DFT results

1. RbPb2Br5 in I4/mcm: r²SCANh a 8.470 Å, unit-cell edge length c 14.836 Å; vs measured: a = 8.445, c = 14.593 Å (tetragonal (NH4)Pb2Br5 type, 300 K, synchrotron X-ray powder diffraction)
2. GdNi in Cmcm: DFT (PBEsol) a 3.688 Å, b lattice parameter 10.114 Å, unit-cell edge length c 4.172 Å; vs measured: a = 3.764, b = 10.329, c = 4.242 Å (diffraction, on the paper's own axes)